{"formula": "HfTaC₂", "sg": "Cm", "xc": "PBE", "density of states within about 0.4 eV of the Fermi energy [states/eV per atom]": 0.261}
{"formula": "BiTaSe4", "sg": "P-6m2", "case": "-1.5% biaxial strain in the (0001) plane", "xc": "PBE+D3(BJ)", "density of states within about 0.2 eV of the Fermi energy [states/eV per atom]": 0.739, "energy difference ΔE with respect to the unstrained lattice [meV/atom]": 4.600, "mean biaxial stress (tension positive) [GPa]": -1.920}
{"formula": "Hg5Zn3SSe7", "sg": "R3m", "xc": "PET-OMat-S (machine-learned potential)", "bulk modulus B0 [GPa]": 47}
{"formula": "CaCu5-type LaCo₅", "case": "under biaxial strain of +2% in the (0001) plane", "xc": "rVV10", "density of states within about 0.2 eV of the Fermi energy [states/eV per atom]": 1.680, "spin polarisation in the vicinity of the Fermi level [%]": -77.96, "maximum local spin moment [μB]": 1.499, "lab value": "unstrained LaCo5 (P6/mmm): ordered moment 1.76 μB (for Co, 293 K, time-of-flight neutron powder diffraction)"}
{"formula": "Fe", "sg": "I4/mmm", "case": "-1% biaxial strain in the (001) plane", "xc": "PBEsol", "calculated bandgap energy [eV]": 0.00, "lab value": "unstrained Fe (phase not stated): band gap 0 eV (a metal, no gap)"}
{"formula": "Nb3CN2", "sg": "Pmmn", "xc": "PBE", "density of states within about 0.4 eV of the Fermi energy [states/eV per atom]": 0.457}
{"formula": "tantalum pentoxide", "sg": "Cmmm", "case": "initialized in the P2/m phase", "xc": "PBEsol", "formation enthalpy [eV/atom]": -2.90, "lab value": "Ta2O5 (β): formation enthalpy -489 kcal/mol (powder, 298.15 K, combustion bomb calorimetry)"}
{"formula": "MgZnO₂", "sg": "Cm", "case": "under biaxial strain of -1% in the (010) plane", "xc": "PBEsol", "unit cell dimension a [Å]": 11.65, "lattice parameter b [Å]": 3.305, "c [Å]": 7.545, "theoretical density [g/cm^3]": 4.299, "average nearest-neighbor distance [Å]": 1.964, "shortest Zn–X distance (X in the first shell) [Å]": 1.963}
{"formula": "NbW₃S₈", "sg": "P6̄m2", "case": "uniaxial strain ε = -2% along [0001]", "xc": "PBEsol", "calculated bandgap energy [eV]": 0.00}
{"formula": "In5BN6", "sg": "R3", "xc": "HSE06@PBE", "calculated bandgap energy [eV]": 1.05}
{"formula": "magnesium silicon nitride", "sg": "R3m", "case": "under biaxial strain of -1.5% in the (0001) plane", "xc": "PBE", "energy difference ΔE with respect to the unstrained lattice [meV/atom]": 6.210, "mean biaxial stress (tension positive) [GPa]": -6.023}
{"formula": "lanthanum yttrium oxide", "sg": "P3m1", "case": "under biaxial strain of -1.5% in the (101̄0) plane", "xc": "PBEsol", "energy difference ΔE with respect to the unstrained lattice [meV/atom]": 2.402, "mean biaxial stress (tension positive) [GPa]": -1.691}
{"formula": "Y₅Al₂N₇", "sg": "R3̄m", "case": "constrained to the Sc₅Al₂N₇ lattice", "xc": "RPBE", "calculated bandgap energy [eV]": 0.00}
{"formula": "W₃MoN₄", "sg": "Pmm2", "case": "under biaxial strain of -0.8% in the (100) plane", "xc": "optB88-vdW", "density of states within about 0.2 eV of the Fermi energy [states/eV per atom]": 0.514}
{"formula": "β′-ZnAu", "xc": "AM05", "remark": "doubtful", "Fermi velocity averaged over the Fermi surface [10⁵ m/s]": 15.06}
{"formula": "Ni2Cu3", "sg": "I4/mmm", "case": "+1% uniaxial strain along [110]", "xc": "PBEsol", "remark": "doubtful", "density of states within about 0.2 eV of the Fermi energy [states/eV per atom]": 0.800}
{"formula": "CsCu₂Br₃", "sg": "Cmcm", "xc": "PBEsol", "theoretical density [g/cm^3]": 4.955, "average nearest-neighbor distance [Å]": 2.637, "unit cell dimension a [Å]": 9.597, "lattice parameter b [Å]": 12.45, "c [Å]": 5.608, "average first-shell bond length around the Br site [Å]": 2.466, "lab value": "a = 9.871, b = 12.348, c = 5.813 Å (diffraction, on the paper's own axes)"}
{"formula": "YSc₂InN₄", "sg": "I4̄m2", "case": "under biaxial strain of -1.2% in the (110) plane", "xc": "PBE", "calculated direct band gap [eV]": 0.712}
{"formula": "HfO2", "sg": "P42/nmc", "xc": "r2SCAN+rVV10", "remark": "doubtful: it includes the strain energy of another functional's geometry", "energy difference ΔE with respect to the fluorite structure [meV/atom]": -29.67}
{"formula": "NaEuZn₂", "sg": "P4/mmm", "case": "1 GPa", "xc": "PBE", "density of states within about 0.4 eV of the Fermi energy [states/eV per atom]": 1.096, "maximum local spin moment [μB]": 6.565}
{"formula": "PtAu", "sg": "P6̄m2", "xc": "PBEsol", "vL (polycrystal) [km/s]": 3.851, "transverse acoustic velocity vT in polycrystalline form [km/s]": 1.673, "Debye temperature from elastic wave velocities [K]": 223.3}
{"formula": "Na₃NbO₈", "sg": "I4̄2m", "case": "under biaxial strain of -1% in the (001) plane", "xc": "PBE", "remark": "doubtful", "average electron effective mass [mₑ]": 1.77}
{"formula": "gray As", "sg": "R-3m", "xc": "PBE", "atomic volume [A^3/atom]": 22.6, "lab value": "volume 21.52 Å³/atom (299 K, diffraction)"}
{"formula": "AgCu₄NiSn₂", "sg": "Amm2", "case": "under biaxial strain of +0.5% in the (100) plane", "xc": "MACE-MPA-0 (machine-learned potential)", "atomic volume [A^3/atom]": 15.1}
{"formula": "TiCoBi", "sg": "F4̄3m", "xc": "PET-OMat-S (machine-learned potential)", "atomic volume [A^3/atom]": 18.3}
{"formula": "Sc₇InN₈", "sg": "C2/m", "case": "under biaxial strain of +0.5% in the (010) plane", "xc": "r2SCAN+D3(BJ)-ATM", "atomic volume [A^3/atom]": 11.5}
{"formula": "MnPt₃", "sg": "P4/mmm", "xc": "AM05", "remark": "not the ground state", "magnetic moment per atom [Bohr magnetons per atom]": 0.00, "lab value": "MnPt3 (Cu3Au type, Pm-3m): saturation moment per atom 1.01 μB (0 K, ordered state)"}
{"formula": "PtCd₂Zn", "sg": "P4/mmm", "case": "uniaxial strain ε = +2% along [001]", "xc": "PBEsol", "atomic volume [A^3/atom]": 17.2}
{"formula": "ScCdInO₄", "sg": "R3m", "xc": "PBEsol", "unit cell dimension a [Å]": 3.492, "c [Å]": 27.33, "theoretical density [g/cm^3]": 5.803, "average nearest-neighbor distance [Å]": 2.108, "shortest O–X distance (X in the first shell) [Å]": 2.036, "first-shell O bond distance (max.) [Å]": 2.255}
{"formula": "CuSn₃O₄", "sg": "Fmm2", "xc": "r2SCAN+rVV10", "remark": "doubtful: it includes the strain energy of another functional's geometry", "formation enthalpy [eV/atom]": -1.22}
{"formula": "luzonite-type In₃GaAs₄", "sg": "P4̄3m", "xc": "PBE", "remark": "doubtful: it includes the strain energy of another functional's geometry", "formation enthalpy [eV/atom]": -0.25}
{"formula": "wurtzite aluminum nitride", "sg": "P6₃mc", "case": "under biaxial strain of -0.5% in the (0001) plane", "xc": "r2SCAN+D3(BJ)", "calculated bandgap energy [eV]": 5.12, "lab value": "unstrained AlN (2H, P63mc): band gap 6.2 eV (300 K)"}